DFT results

Task: estimate the r²SCAN result for Sr2CrSbO6 (space group C2/m).
Answer: largest atomic moment 2.41 μB, magnetisation 0.00 T and lead of parallel spins over the best other order -1 meV per magnetic atom
Experiment gives Sr2CrSbO6 (P-1) an ordered moment of 2.368 μB (for Cr, 2 K, neutron powder diffraction).